Calculations on KZn3InO5 in P21/m with HSE06 yield a calculated direct gap E_g^dir of 2.66 eV.

With PBE, we obtain for ε-Ti2N in P42/mnm a bulk elastic modulus of 203 GPa.

With r2SCAN+rVV10, we obtain for BiLaBa₂O₆ in #148 a magnetic moment of 0.00 μB/atom.

With HSE06, we obtain for BaGe₇P₁₂ in #148 a calculated E_gap of 1.65 eV. Experimentally, it has a band gap of 1.6 eV (powder, diffuse reflectance).

Calculations on HfRbFrF₆ in #186 with r²SCAN yield a volume of 20.0 A^3/atom.

With PBE, we obtain for Ir₅TiHf₂B₂ in #127 a magnetic moment of 0.00 μB/atom.

Calculations on CrGe2O6 in P42/mnm with PBE yield a maximum atomic magnetic moment μ_max of 1.69 μB, a magnetization of 0.27 T, an abs(P(E_F)) of 100 % and an energy change from FM to the most stable non-FM ordering of 11 meV per magnetic atom.

With PBE0, we obtain for Rb2NaTlF6 in Fm-3m a magnetic moment of 0.00 μB/atom.

With PBEsol, we obtain for GaLiH₄ in #141 a D_calc of 2.23 g cm⁻³.

With r2SCAN+rVV10, we obtain for NaO₃ in #59 a D_calc of 2.26 g cm⁻³, a signed distance to the hull of all other phases (positive above) of 58 meV per atom and an atomisation energy per atom of 3.05 eV atom⁻¹.

With r²SCAN, we obtain for IrV₅Si₂ in #5 a magnetic moment of 0.00 μB/atom.

Calculations on CsCu2VSe4 in Pma2 with r²SCAN yield a calculated E_gap of 1.09 eV.